Benchmark for CsLuS2 (R-3m)

Lattice constant c: calculated: r2SCAN 24.12 Å; PBEsol 23.72 Å; PBE 24.11 Å | measured: 23.91 Å
Lattice constant a: calculated: PBEsol 3.951 Å; PBE 4.033 Å; r2SCAN 4.004 Å | measured: 3.98 Å